Calculated properties

r2SCAN predicts that Cs3PSe4 in Pnma has a V/N of 38.2 Å^3/atom.

r2SCAN gives Co3Ga2B2 in Cmmm a V/N of 9.8 Å^3/atom.

r2SCAN gives GaZrNbO6 in P4_2nm, No. 102 a V/N of 11.5 Å^3/atom.

r2SCAN+rVV10 predicts that CuC4H4O4·H2O in P-1, No. 2 has a V/N of 9.3 Å^3/atom.

PBEsol gives Fe3Al2Ge4 in Cmcm, No. 63 a V/N of 13.3 Å^3/atom.

rev-vdW-DF2 predicts that Bi3InS6 in P2_1/m, No. 11 has a V/N of 24.5 Å^3/atom.

r2SCAN gives CuScSeS in P3m1, No. 156 a V/N of 19.7 Å^3/atom.

As measured, NaCN2H (Pbcm) has a volume of 11.86 Å³/atom (diffraction). r2SCAN+rVV10 gives NaCN2H in Pbcm a V/N of 11.2 Å^3/atom.

r2SCAN+rVV10 gives KSbS2 in C2/c, No. 15 a V/N of 28.6 Å^3/atom.

r2SCAN+U predicts that spinel MnRh2O4 has a V/N of 11.5 Å^3/atom.

r2SCAN gives LiSr2GaAs2F2 in P-4m2 a V/N of 19.2 Å^3/atom.

Experiment gives Na2Mg(SO4)2·4H2O (P21/c) a volume of 9.98 Å³/atom (diffraction). r2SCAN+rVV10 gives Na2Mg(SO4)2·4H2O in P2_1/c, No. 14 a V/N of 9.6 Å^3/atom.